| Crystal | Symmetry | Case | Theory | Remark | Result | measured |
|---|---|---|---|---|---|---|
| tantalum tungsten boride Ta₃WB₃ | R3m, No. 160 | uniaxial strain ε = +2.25% along [0001] | r2SCAN meta-GGA | - | calculated energy gap 0.0 eV | - |
| HfPt3Se6Te2 | P3m1 | - | r2SCAN+rVV10 | doubtful: it includes the strain energy of another functional's geometry | formation energy per atom -0.7 eV per atom | - |
| TiCo2PtSi4 | Pm | - | r2SCAN meta-GGA | - | DOS near E_F (about ±0.2 eV) 0.453 states/eV per atom | - |
| SnWS₂Se₂ | Pm, No. 6 | at 4 GPa | r2SCAN+rVV10 | - | DOS near E_F (about ±0.2 eV) 0.231 states/eV per atom | - |
| C2H6Hg | P21/c | - | r2SCAN+rVV10 | - | mean atomic volume 10 Å^3/atom | - |
| Ga₃AlSbAs₃ | P3m1, No. 156 | - | PET-OMat-S (machine-learned potential) | without LO-TO splitting | maximum zone-center phonon frequency (no LO-TO splitting) 340 cm^-1 | - |
| barium strontium rhodium germanide BaSrRhGe | R3m, No. 160 | -1% biaxial strain parallel to (0001) | r2SCAN meta-GGA | - | mean atomic volume 35 Å^3/atom | - |
| beta-HgS | F-43m, No. 216 | - | vdW-DF3-opt1 | - | bulk modulus K 58 GPa | HgS (cinnabar, P3121): bulk modulus 19.4 GPa (powder, compressibility data) |